PBE0-1/3 run on Pb2AgLiBr6 in #146 finished: calculated electronic band gap = 5.16 eV
HSE run on Y2PdGa in Amm2 finished: lowest ω_opt(Γ) (< 0 if imaginary) = 103.8 cm⁻¹
GGA-PBEsol run on chalcostibite copper antimony disulfide in #62, -2.4% uniaxial strain along [010] (remark: without LO-TO splitting) finished: highest phonon wavenumber at q = 0 (without LO–TO splitting) = 351 cm⁻¹ [experimental value: CuSbS2 (chalcostibite, Pnma): highest zone-centre phonon 335 cm⁻¹ (film, Raman)]
r2SCAN+SOC run on ordered V2Ga0.5Al0.5N in #187 finished: average volume per atom = 11.5 Å3/atom
PET-OMat-S (machine-learned potential) run on ZrMoN2 in P312 finished: average volume per atom = 11.2 Å3/atom
GGA-PBEsol run on TaNbSi2P2 in P4mm finished: average volume per atom = 14.8 Å3/atom
rev-vdW-DF2 run on Ni2PtMo in #139 finished: heat of formation = -0.15 eV/atom
DFT-LDA run on Ir2Si in #225 finished: c44 = 46.94 GPa, VRH Poisson's ratio = 0.377, speed of sound (longitudinal, polycrystalline) = 4.960 km/s, transverse acoustic velocity vT in polycrystalline form = 2.203 km/s, ΘD (elastic) = 304.5 K
GGA-PBEsol run on ruthenium (Ru) in #42 finished: average volume per atom = 13.5 Å3/atom [experimental value: Ru (P63/mmc): volume 13.55 Å³/atom (diffraction)]
N12-SX run on MoSrF6 in #149, -0.8% biaxial strain in the (11-20) plane finished: calculated electronic band gap = 2.20 eV
PET-MAD-S 1.6 (machine-learned potential) run on PbGeSTe in #8 finished: lowest ω_opt(Γ) (< 0 if imaginary) = 24.39 cm⁻¹
r²SCAN run on Mg2Pb3Se2Te3 in #44 finished: lowest ω_opt(Γ) (< 0 if imaginary) = -120.3 cm⁻¹